NaCl-type CsCl | r2SCAN | cell volume per atom 43.0 Å3/atom [lab value: volume = 43.24 Å³/atom (diffraction)]
NbFeCaSrO6 in No. 216 | PW91 (remark: doubtful: it includes the strain energy of another functional's geometry) | E_f -2.53 eV atom⁻¹
SnSi11 in No. 146 | PBEsol (remark: doubtful: the gap is so narrow that the bands may be inverted) | reciprocal of the direction-averaged inverse hole effective mass 0.251 mₑ
CoPtNi in P3m1, -0.75% uniaxial strain along [11-20] | PBEsol | cell volume per atom 12.2 Å3/atom
BN in No. 187 | LDA | VRH shear modulus G 101.2 GPa | isotropic Young's modulus in the Voigt–Reuss–Hill (VRH) scheme 247.8 GPa | single-crystal elastic constant C11 942.9 GPa | single-crystal elastic constant C12 230.4 GPa | single-crystal elastic constant C13 0.63 GPa [lab value: BN (cubic, F-43m): shear modulus = 409 GPa (isotropic average); BN (hexagonal, P63/mmc): Young's modulus = 33.9 GPa (ceramic, 297 K, hot-pressed, 97% BN, perpendicular to molding pressure)]
ordered Hf0.5Zr0.5SiO4 in No. 119, under biaxial strain of -4.5% in the (001) plane | PET-OMAD-S (machine-learned potential) | cell volume per atom 10.2 Å3/atom
Ga2AlSb2As in P3m1 | PET-OMAD-S (machine-learned potential) | cell volume per atom 26.7 Å3/atom
ordered Hf0.5Zr0.5O2 in No. 115, +1.6% strain applied along the [110] axis | PBE | calculated bandgap 4.11 eV
WTa in No. 67 | optB88-vdW | density of states within about 0.2 eV of the Fermi energy 0.712 states/eV per atom | average Fermi velocity 5.841 10⁵ m/s
VMoS2Se2 in No. 156 | PBE+D3(BJ) | a-axis length 3.214 angstrom | unit-cell edge length c 12.13 angstrom | mass density 5.645 g/cm3 | average distance from each atom to its closest neighbor 2.415 angstrom | shortest S nearest-neighbour distance 2.339 angstrom | distance from S to its farthest first-shell neighbor 2.402 angstrom
ordered In0.5Al0.5P0.5Sb0.5 in No. 25, under biaxial strain of -2% in the (001) plane | PBE (remark: without LO-TO splitting) | highest-frequency Γ mode without LO–TO splitting 367 1/cm
rock-salt LiI, under an applied pressure of 1 GPa | PBE (remark: doubtful) | total (electronic + ionic) dielectric constant 15.2 [lab value: LiI (Fm-3m) at ambient pressure: static permittivity = 16.85]
WTa2Ge6 in No. 21, -1.5% strain applied along the [100] axis | PBE | cell volume per atom 16.0 Å3/atom
rock-salt LaS in No. 225, under an applied pressure of 1 GPa | PBEsol | cell volume per atom 24.2 Å3/atom [lab value: LaS (Fm-3m) at ambient pressure: volume = 25.08 Å³/atom (diffraction)]
AgBi2 in Cmcm | PET-OMat-S (machine-learned potential) (remark: without LO-TO splitting) | highest-frequency Γ mode without LO–TO splitting 97 1/cm
Pd2Ge in No. 194 | LAK | density of states within about 0.2 eV of the Fermi energy 0.465 states/eV per atom